Computed values

* Sc3RhGaAl2SnGe [Ima2]: PET-MAD-S 1.6 (machine-learned potential) cell volume per atom 18 Å³/atom
* Bi2GeO5 [Cmc21], under biaxial strain of +3% in the (001) plane: r2SCAN cell volume per atom 15 Å³/atom [observed: unstrained Bi2GeO5 (Cmc21): volume 14.46 Å³/atom (diffraction)]
* W3Pt [Pm-3n], under biaxial strain of -1% in the (001) plane: PBEsol cell volume per atom 15 Å³/atom
* scheelite-type LuVO4 [I41/a], [100] axis strained uniaxially by +0.8%: PET-OMat-S (machine-learned potential) cell volume per atom 12 Å³/atom [observed: unstrained LuVO4 (I41/amd): volume 12.80 Å³/atom (298 K, diffraction)]
* CrGa [Pm-3m], [111] axis strained uniaxially by +0.8%: MACE-MPA-0 (machine-learned potential) cell volume per atom 15 Å³/atom [observed: unstrained CrGa (R-3m): volume 13.78 Å³/atom (diffraction)]
* Ba3Bi2O7 [I4/mmm]: MACE-MPA-0 (machine-learned potential) cell volume per atom 18 Å³/atom
* L10 CoPt [P4/mmm], +3% biaxial strain in the (001) plane: LDA cell volume per atom 13 Å³/atom [observed: unstrained CoPt (P4/mmm): volume 13.34 Å³/atom (diffraction)]
* Ru3Si [Fm-3m]: SCAN+rVV10 cell volume per atom 13 Å³/atom